DFT results

Within HSE06 hybrid DFT, MoNi3 (space group Pmmn) (+1.6% biaxial strain in the (001) plane) is found to have a calculated E_g of 0.00 eV.
Within WC, NbP (space group I41md) is found to have a calculated E_g of 0.00 eV. In experiments on it, the band gap is 0 eV (non-centrosymmetric tetragonal, metallic, no gap).
Within r²SCAN-L, Pd2Ge (space group P-62m, #189) (lattice parameters set to Ni2Ge values) is found to have a calculated E_g of 0.00 eV.
Within PBE0, Ba4Zr3S10 (space group I4/mmm) is found to have a calculated E_g of 1.87 eV.
Within r2SCAN meta-GGA, YCoGa5 (space group P4/mmm, #123) is found to have a calculated E_g of 0.00 eV. In the lab, it shows a band gap of 0 eV (a metal, no gap).
A15 Nb3Si (space group Pm-3n) was studied in HSE12, where its calculated E_g equals 0.00 eV. Experimentally, it has a band gap of 0 eV (A15, a metal, no gap).
AlB2Sb3 (space group P63mc, #186) was studied in DFT (PBEsol), where its calculated E_g equals 0.00 eV.
Within HSE06 hybrid DFT, Sc2CoNiO6 (space group P21/c, #14) is found to have a calculated E_g of 1.64 eV.
Within HSE06 hybrid DFT, Ni4Ge (space group P-1) is found to have a calculated E_g of 0.00 eV.
Al2B3P4As (space group R3m, #160) (-2% (0001) biaxial strain) was studied in TASK, where its calculated E_g equals 0.62 eV.
ordered Ga0.5Al0.5P0.75Sb0.25 (space group R3m, #160) was studied in B3LYP, where its calculated E_g equals 1.21 eV.
Sr2Ca4SeTe5 (space group C2/m, #12) (uniaxial strain ∥ [010]: +2%) was studied in HSE12s, where its calculated E_g equals 2.30 eV.
Ca2Pt2In (space group C2/c, #15) (+1.5% biaxial (100) strain at constant perpendicular cell length) was studied in DFT (PBEsol), where its calculated E_g equals 0.00 eV.
Within HSE06 hybrid DFT, LuSF (space group P4/nmm, #129) is found to have a calculated E_g of 2.34 eV.
Fe4CoIn2 (space group R-3m, #166) (uniaxial strain ∥ [0001]: +0.75%) was studied in r2SCAN meta-GGA, where its calculated E_g equals 0.00 eV.
Within DD-r²SCANH, GeH3Cl (space group Cmc21) (at 1 GPa) is found to have a calculated E_g of 7.63 eV.
OsPt4Ni3 (space group I4/mmm, #139) was studied in PBEsol+DMFT, where its calculated E_g equals 0.00 eV.
ordered InAs0.25Sb0.75 (space group I-42m, #121) was studied in DFT (PBEsol), where its calculated E_g equals 0.00 eV.
Within DFT (PBEsol), NiAuAl4 (space group P3m1) is found to have a calculated E_g of 0.00 eV.
Within SCAN, In3GaAl3P7 (space group R3m, #160) (+2% (0001) biaxial strain) is found to have a calculated E_g of 1.23 eV.
COS (carbonyl sulphide) (space group R3m, #160) was studied in optB88-vdW, where its calculated E_g equals 4.47 eV.
V2Ti2O7 (space group Fd-3m, #227) (lattice parameters set to Al2Ti2O7 values) was studied in HSE12s, where its calculated E_g equals 3.11 eV.
anti-CdI2-type ditantalum carbide was studied in HSE06 hybrid DFT, where its calculated E_g equals 0.00 eV. Experiment gives it a band gap of 0 eV (a metal, no gap).
Within HSE06 hybrid DFT, Ga6SeTe8 (space group P3m1, #156) is found to have a calculated E_g of 0.00 eV.